Calculated properties

PBEsol run on AlGa5Mn6 in Cmmm finished: isotropic aggregate VP = 5.793 km/s, vt (polycrystal) = 3.215 km/s, Debye temperature ΘD from the average sound velocity = 456.3 K
PBEsol run on Co2Pt3Ni4 in C2/m finished: isotropic aggregate VP = 5.231 km/s, vt (polycrystal) = 2.754 km/s, Debye temperature ΘD from the average sound velocity = 399.3 K
PBEsol+D3(BJ) run on zinc-blende CdS in F-43m finished: isotropic aggregate VP = 4.256 km/s, vt (polycrystal) = 1.825 km/s, Debye temperature ΘD from the average sound velocity = 211.8 K [measured: CdS (P63mc): longitudinal speed of sound 4.5 km/s (single crystal, 300 K, piezoelectrically active mode), Debye temperature 215 K (from elastic constants, low-temperature limit, T = 0); CdS (hexagonal, point group 6mm, P63mc): transverse speed of sound 1800 m/s (single crystal, shear mode)]
r²SCAN run on Ti2Fe3Pt4 in C2/m finished: isotropic aggregate VP = 4.807 km/s, vt (polycrystal) = 2.442 km/s, Debye temperature ΘD from the average sound velocity = 335.6 K
rigid-ion Morse (force field) run on Ni2O4Si spinel finished: isotropic aggregate VP = 8.126 km/s, vt (polycrystal) = 4.564 km/s, Debye temperature ΘD from the average sound velocity = 714.9 K [measured: longitudinal speed of sound 8.486 km/s (spinel, single crystal, 298 K, Hill average of single-crystal constants, Brillouin scattering), transverse speed of sound 4.5 km/s (spinel, polycrystal, sample density 5.12 g/cm3), Debye temperature 708 K (single crystal, from elastic constants, mean sound speed from measured single-crystal elastic constants)]
PBEsol run on Li2MgS2Se2Zr in P2/m finished: isotropic aggregate VP = 4.959 km/s, vt (polycrystal) = 2.917 km/s, Debye temperature ΘD from the average sound velocity = 362.5 K
PET-MAD-S 1.6+D3(BJ) (machine-learned potential) run on AuBa2P in Fm-3m finished: isotropic aggregate VP = 3.318 km/s, vt (polycrystal) = 1.870 km/s, Debye temperature ΘD from the average sound velocity = 199.5 K
PET-OMat-S (machine-learned potential) run on GePtRh in F-43m finished: isotropic aggregate VP = 4.577 km/s, vt (polycrystal) = 2.286 km/s, Debye temperature ΘD from the average sound velocity = 301.1 K
r²SCAN run on ordered ZrTe0.5Se1.5 in Cm finished: isotropic aggregate VP = 3.301 km/s, vt (polycrystal) = 1.810 km/s, Debye temperature ΘD from the average sound velocity = 210.3 K
PBEsol run on Mo7NbTa in Fmm2 finished: isotropic aggregate VP = 6.134 km/s, vt (polycrystal) = 3.244 km/s, Debye temperature ΘD from the average sound velocity = 430.6 K
r²SCAN run on Fe3Ni5 in Cmmm finished: isotropic aggregate VP = 6.205 km/s, vt (polycrystal) = 3.343 km/s, Debye temperature ΘD from the average sound velocity = 499.4 K
SevenNet-0 (machine-learned potential) run on ZrFe2Zn20 in Fd-3m finished: isotropic aggregate VP = 4.250 km/s, vt (polycrystal) = 1.874 km/s, Debye temperature ΘD from the average sound velocity = 257.0 K
SevenNet-l3i5 (machine-learned potential) run on TiFe2Si in Fm-3m finished: isotropic aggregate VP = 7.186 km/s, vt (polycrystal) = 3.359 km/s, Debye temperature ΘD from the average sound velocity = 498.4 K
PET-OMat-S (machine-learned potential) run on BaGePd in P213 finished: isotropic aggregate VP = 3.470 km/s, vt (polycrystal) = 1.633 km/s, Debye temperature ΘD from the average sound velocity = 181.9 K
PBEsol run on HfO8Sn2V in Immm finished: isotropic aggregate VP = 6.860 km/s, vt (polycrystal) = 3.623 km/s, Debye temperature ΘD from the average sound velocity = 531.5 K
PBEsol run on Fe5As in Cmmm finished: isotropic aggregate VP = 5.851 km/s, vt (polycrystal) = 3.057 km/s, Debye temperature ΘD from the average sound velocity = 455.2 K
PBEsol run on BeZn2CdSeTe3 in Cm finished: isotropic aggregate VP = 3.809 km/s, vt (polycrystal) = 2.013 km/s, Debye temperature ΘD from the average sound velocity = 225.2 K
PBEsol run on GdPd2Si2 in Fmmm finished: isotropic aggregate VP = 5.102 km/s, vt (polycrystal) = 2.640 km/s, Debye temperature ΘD from the average sound velocity = 343.6 K
PET-OMat-S (machine-learned potential) run on L12 MgPt3 finished: isotropic aggregate VP = 4.027 km/s, vt (polycrystal) = 1.967 km/s, Debye temperature ΘD from the average sound velocity = 263.7 K
PBEsol run on C3FeLa3 in Cmcm finished: isotropic aggregate VP = 4.322 km/s, vt (polycrystal) = 1.841 km/s, Debye temperature ΘD from the average sound velocity = 237.4 K
PBEsol run on Be3HgS3Te in R3m finished: isotropic aggregate VP = 4.873 km/s, vt (polycrystal) = 2.633 km/s, Debye temperature ΘD from the average sound velocity = 330.5 K
PBEsol run on Nb3V3C4 in Amm2 finished: isotropic aggregate VP = 7.871 km/s, vt (polycrystal) = 4.343 km/s, Debye temperature ΘD from the average sound velocity = 656.3 K
r²SCAN run on AlGa3Mn3O12Y in R-3 (remark: not the ground state) finished: isotropic aggregate VP = 8.095 km/s, vt (polycrystal) = 4.498 km/s, Debye temperature ΘD from the average sound velocity = 698.0 K
GAM run on NaAg3ZrSe3S in R3m finished: isotropic aggregate VP = 2.781 km/s, vt (polycrystal) = 1.453 km/s, Debye temperature ΘD from the average sound velocity = 156.0 K